Computed values

## Mn6MgGe6 (#191)
DFT-r2SCAN results
remark: the magnetic order is undecided
magnetic moment: 0.00 μB/atom
expt.: saturation moment per atom 0.9385 μB (polycrystal, in a saturating field, 5 K, magnetisation at 9 T)